First-principles data

crystal  space group  case  functional  remark  result  observed
BiYbSb(010) slab  Amm2, No. 38  9.1 Å film  r²SCAN  doubtful  density of states within about 0.2 eV of the Fermi level 0.905 states/eV per atom  -
rutile vanadium dioxide  P4$_2$/mnm, No. 136  -  r²SCAN  -  density of states within about 0.2 eV of the Fermi level 0.781 states/eV per atom  -
In$_4$Te$_3$ (tetraindium tritelluride)  R$\bar{3}$m, No. 166  (10$\bar{1}$1) surface, 11.1 Å film  LDA  doubtful  density of states within about 0.2 eV of the Fermi level 0.330 states/eV per atom  -
C38-type manganese aluminum germanide  -  -  vdW-DF2  -  density of states within about 0.2 eV of the Fermi level 0.514 states/eV per atom; spin polarisation near the Fermi level -5.14 %; largest spin moment on one atom 2.090 μB  ordered moment 1.4 μB (powder, for Mn, neutron diffraction)
monteponite (cadmium oxide)  -  -  LDA  -  density of states within about 0.2 eV of the Fermi level 0.228 states/eV per atom; mean Fermi velocity 2.429 10⁵ m/s  -
Ti$_3$WC$_4$(11$\bar{2}$0) slab  R$\bar{3}$m, No. 166  6.1 Å film  PBEsol  -  density of states within about 0.2 eV of the Fermi level 0.406 states/eV per atom  -
3R-niobium diselenide  -  -  PBE+D3(BJ)  -  density of states within about 0.2 eV of the Fermi level 0.865 states/eV per atom; mean Fermi velocity 2.631 10⁵ m/s  -
CoReSi$_2$(001) slab  P2$_1$, No. 4  9.3 Å film  LDA  -  density of states within about 0.2 eV of the Fermi level 0.780 states/eV per atom  -
2H-niobium disulfide  P6$_3$/mmc, No. 194  two-dimensional structure, 4 layers  LDA  -  density of states within about 0.2 eV of the Fermi level 0.912 states/eV per atom  -
hcp lithium(0001) slab  P6$_3$/mmc, No. 194  7.6 Å film  PBE  -  density of states within about 0.2 eV of the Fermi level 0.529 states/eV per atom  -
NbTi$_2$N$_3$(001) slab  Immm, No. 71  9.1 Å film  PBEsol  -  density of states within about 0.2 eV of the Fermi level 0.430 states/eV per atom  -
palladosilicide (palladium silicide)  -  -  PBEsol  -  density of states within about 0.2 eV of the Fermi level 0.197 states/eV per atom  -
Ni$_2$Pt(001) slab  Immm, No. 71  15.5 Å film  PBEsol  -  density of states within about 0.2 eV of the Fermi level 1.601 states/eV per atom; spin polarisation near the Fermi level -65.06 %; largest spin moment on one atom 0.827 μB  -
Hf2Ta3  C2/m  (100) surface, 6.9 Å film  rev-vdW-DF2  -  density of states within about 0.2 eV of the Fermi level 1.377 states/eV per atom  -
RuMo(110) slab  Pm$\bar{3}$m, No. 221  6.6 Å film  PBEsol  -  density of states within about 0.2 eV of the Fermi level 1.569 states/eV per atom; spin polarisation near the Fermi level 11.37 %; largest spin moment on one atom 0.226 μB  -
Pt2Si  I4/mmm  (101) surface, 9.8 Å film  rev-vdW-DF2  -  density of states within about 0.2 eV of the Fermi level 0.296 states/eV per atom  -